DFT results

Q: What does PBE give for monoclinic NbVO<sub>5</sub> (Cm, No. 8)?
A: The hole mass (harmonic mean over directions) is 2.276 m_e.

Task: estimate the PBE result for monoclinic ordered Ga<sub>0.75</sub>Al<sub>0.25</sub>N (Pm, No. 6) (-2.25% (001) biaxial strain, out-of-plane dimension fixed).
Answer: hole mass (harmonic mean over directions) 0.569 m_e, energy relative to the unstrained cell 16.69 meV/atom and mean in-plane stress, positive in tension -10.68 GPa

Q: What does PBEsol give for HfZrGe2O8 (I-4m2)?
A: The hole mass (harmonic mean over directions) is 2.329 m_e.

Q: What does r2SCAN give for monoclinic LuInSi<sub>2</sub>O<sub>7</sub> (C2, No. 5)?
A: The hole mass (harmonic mean over directions) is 3.084 m_e.

Q: What does r2SCAN give for Zn2Sc2S5 (P-3m1)?
A: The hole mass (harmonic mean over directions) is 1.022 m_e.

Q: What does PBEsol give for orthorhombic Os<sub>2</sub>Si<sub>3</sub> (Pbcn, No. 60) (biaxially strained by -1.5% in the (001) plane)?
A: The hole mass (harmonic mean over directions) is 0.249 m_e, the energy relative to the unstrained cell is 9.533 meV/atom and the mean in-plane stress, positive in tension is -7.358 GPa.

Task: estimate the PBE result for Mg3SSeTe (P3m1) (-1% uniaxial strain along [11-20]).
Answer: hole mass (harmonic mean over directions) 0.469 m_e, energy relative to the unstrained cell 0.405 meV/atom and uniaxial stress, positive in tension -0.460 GPa

Q: What does PW91 give for orthorhombic ordered Sn<sub>0.75</sub>Si<sub>0.25</sub>O<sub>2</sub> (Cmmm, No. 65) (uniaxial [001] strain of +2%) (remark: doubtful: the gap is so narrow that the bands may be inverted)?
A: The hole mass (harmonic mean over directions) is 1.677 m_e.

Q: What does GLLB-SC give for BaPb2As2O8 (P1) (+1% biaxial strain in the (010) plane)?
A: The hole mass (harmonic mean over directions) is 1.850 m_e.

Q: What does rev-vdW-DF2 give for WMo3Te8 (Pmm2) (remark: doubtful)?
A: The hole mass (harmonic mean over directions) is 1.535 m_e.

Task: estimate the RPBE result for monoclinic TiSi<sub>2</sub>O<sub>6</sub> (C2, No. 5) (biaxially strained by -0.75% in the (001) plane).
Answer: hole mass (harmonic mean over directions) 2.886 m_e, energy relative to the unstrained cell 0.359 meV/atom and mean in-plane stress, positive in tension -0.520 GPa

As measured, ZnS (P63mc) has a hole mass of 1.4 m_e (along c, top).
Task: estimate the TPSS result for wurtzite ZnS (P63mc).
Answer: hole mass (harmonic mean over directions) 0.480 m_e